Simulation summary

| compound | symmetry | system | functional | result | lab value |
|---|---|---|---|---|---|
| InAl5Ga6As3Sb9 | Cm | - | PET-OMat-S (machine-learned potential) | Hill shear modulus 29.02 GPa; VRH Young's modulus 72.46 GPa; highest zone-center phonon frequency of the computed cell 316.5 cm-1; energy of mixing ΔE_mix (reference states: Ga2Al2AsSb3 and Ga2In2AsSb3, both in space group R3m) -3.263 meV atom⁻¹; Poisson's ratio from the Hill-averaged bulk and shear moduli 0.248; Vickers hardness (empirical model) 4.382 GPa | - |
| MnCdCl4 | C2/m | two-dimensional (2D) nanosheet, 2 layers | LDA+U | largest single-site spin moment (m_max) 4.573 μB | - |
| GaAl3As4 | R3m | (11-20) surface, 4.0 Å film | PBE+D3 | conduction band minimum below the vacuum level 3.50 eV | - |
| zinc-blende CuCl | F-43m | - | PBEsol | volume 18.7 A^3/atom | volume 19.90 Å³/atom (diffraction) |
| AlCuTi2 | Cmmm | point defect Zr(Ti), 6.25% Zr | PBEsol | N(E) within ~0.4 eV of E_F 0.956 states/eV per atom | - |
| h-MgO | P63/mmc | - | HSE06@PBE | theoretical band-gap energy 5.00 eV | MgO (Fm-3m): band gap 7.83 eV |
| CsLiBr2 | P4/nmm | - | HSE06@PBE | theoretical largest gap near E_F 5.180 eV; theoretical energy of the lowest unoccupied state relative to the highest occupied state 5.180 eV | - |
| MgCu2-type Ni2Sc | - | point defect Ag(Ni), 1 in 16 | PET-OMat-S (machine-learned potential) | substitution energy 1.07 eV | - |